Computed values

GFN1-xTB (tight binding) gives InGaAl2P4 [P3m1] (+1.5% biaxial strain in the (0001) plane) (remark: without LO-TO splitting) an ω_max(Γ) of 388 cm⁻¹. r2SCAN gives β-CrPO4 [Cmcm] (remark: not the ground state) an atomic volume of 10 Å3/atom. Experimentally, CrPO4 (Imma) has a volume of 11.74 Å³/atom (diffraction).